| formula | space group | system | method | remark | electron affinity χ [eV] | expt. |
|---|---|---|---|---|---|---|
| α-quartz SiO2 | P3221 | (0001) surface, 9.1 Å film | GGA-PBE | - | 4.55 | SiO2 (amorphous): electron affinity = 0.9 eV (298 K) |
| TaSiC2 | R3m | (11-20) surface, 6.4-Å-thick slab | GGA-PBEsol | - | 4.16 | - |
| ordered Hf0.5Ti0.5O2 | C2 | (1 0 0) surface, 9.7-Å-thick slab | GGA-PBE | - | 4.65 | - |
| Ca3CdO4 | P4/mmm | (1 1 0) surface, 4.8-Å-thick slab | r²SCAN | - | 1.87 | - |
| Ge5SiAsP5 | Cm | sheet, 3 layers thick | DFT-LDA | doubtful | 4.40 | - |
| ordered Ga0.6Al0.4P | R3m | (11-20) surface, 7.8-Å-thick slab | GGA-PBEsol | - | 4.28 | - |
| β-Y2Si2O7 | C2/m | (1 1 0) surface, 5.4-Å-thick slab | GGA-PBE | - | 2.42 | - |
| GeSiN2O | P2_1 | (1 0 0) surface, 19.3-Å-thick slab | PBE0@PBE | - | 2.98 | - |
| AlN | - | (11-20) film, ~8 Å thick, outermost Al replaced by In | GGA-PBE | - | 3.98 | - |
| ordered AlTe0.5Se0.5 | R3m | sheet, 2 layers thick | HSE | doubtful | 3.48 | - |
| PbSnO2 | P4/nmm | sheet, 1L | PBE+D3(BJ) | doubtful | 1.83 | - |
| beta-Ga2O3 | C2/m | (100) surface, 11.9 Å film | GGA-PBE | - | 4.75 | electron affinity = 4 eV (single crystal, (100) face, photoemission spectroscopy) |
| MgGeN2 | P3m1 | (11-20) surface, 9.7 Å film | HSE | - | 3.75 | - |
| monoclinic HfO2 | - | (0 1 0) surface, 5.1-Å-thick slab | GGA-PBEsol | - | 1.68 | HfO2 (phase not stated): electron affinity = 2.7 eV |
| galena (PbS) | Fm-3m | (0 0 1) surface, 8.8-Å-thick slab | GGA-PBE | - | 3.50 | PbS (Fm-3m): electron affinity = 4.6 eV (300 K) |
| ordered Sb2Se1.5Te1.5 | Pm | sheet, 2 layers thick | HSE06@PBE | doubtful | 4.61 | - |